Simulation summary

According to PET-MAD-S 1.6 (machine-learned potential), TlInF₆ (P3) (remark: doubtful: it relaxed to a cell whose proportions differ from the given one's by over 8%) has a heat of formation of -2.41 eV atom⁻¹.
At the DFT-LDA level, La5Cd2Sn (I4/mcm) (remark: doubtful: it includes the strain energy of another functional's geometry) shows a heat of formation of -0.35 eV atom⁻¹.
At the HSE level, tantalum dioxide (I4₁/amd) (remark: doubtful: it includes the strain energy of another functional's geometry) shows a heat of formation of -2.60 eV atom⁻¹.
At the r²SCAN+rVV10 level, AlWS₄ (Cmmm) shows a heat of formation of -0.72 eV atom⁻¹.
At the PET-OMAD-S (machine-learned potential) level, Sn₇STe₆ (C2/m) shows a heat of formation of -0.31 eV atom⁻¹.
At the PET-OMAD-S (machine-learned potential) level, RuHf₁₁ (Immm) shows a heat of formation of -0.08 eV atom⁻¹.
At the r²SCAN level, Cu₃Pt (P4/nmm) shows a heat of formation of -0.05 eV atom⁻¹. Experimentally, Cu3Pt (Pm-3m) has a formation enthalpy of -0.112 eV per atom.
According to GGA-PBEsol, Mo₃Ti₃CN₂ (P31m) has a heat of formation of -0.85 eV atom⁻¹.
According to GGA-PBEsol, Ga₃Pd₂Mg₂ (C2/m) has a heat of formation of -0.55 eV atom⁻¹.
At the HSE level, Zr₂N₂Te (Immm) shows a heat of formation of -1.60 eV atom⁻¹.
At the HSE level, MoOs3 (Pmmn) shows a heat of formation of -0.03 eV atom⁻¹.
According to GGA-PBEsol, CuSc₃ (Pm3̄m) has a heat of formation of 0.04 eV atom⁻¹.
At the GGA-PBEsol level, Cs2PtBi2 (Cmcm) shows a heat of formation of -0.36 eV atom⁻¹.
According to r²SCAN, Sn₂HgBeAs₄ (I4̄) has a heat of formation of -0.13 eV atom⁻¹.
At the HSE level, NiLa₂As (Pnma) shows a heat of formation of -1.02 eV atom⁻¹.
At the vdW-DF-cx level, SnCs₂F₂Br₄ (C2/m) shows a heat of formation of -2.08 eV atom⁻¹.
According to PET-MAD-S 1.6 (machine-learned potential), In3BP4 (Imm2) has a heat of formation of 0.09 eV atom⁻¹.
At the GGA-PBEsol level, Ga₈NAs₄Sb₃ (R3m) shows a heat of formation of -0.09 eV atom⁻¹.
At the DFT-LDA level, Sn3HgSTe3 (R3m) shows a heat of formation of -0.36 eV atom⁻¹.
According to GGA-PBEsol, Mg3Cu2Hg2P4 (P-3m1) has a heat of formation of -0.23 eV atom⁻¹.
At the r²SCAN level, Mn4AuSn5 (P4/mmm) (remark: doubtful: it includes the strain energy of another functional's geometry) shows a heat of formation of 0.26 eV atom⁻¹.
At the HSE level, ordered In₀.₅Ga₀.₅Sb (Cmmm) (remark: doubtful: it includes the strain energy of another functional's geometry) shows a heat of formation of 0.15 eV atom⁻¹.
At the SCAN level, ZnAgY₄ (P4/mmm) shows a heat of formation of -0.26 eV atom⁻¹.
According to GGA-PBEsol, YCu (Cmcm) has a heat of formation of -0.24 eV atom⁻¹. In experiments on YCu (Pm-3m), the formation enthalpy is -39 kJ/mol.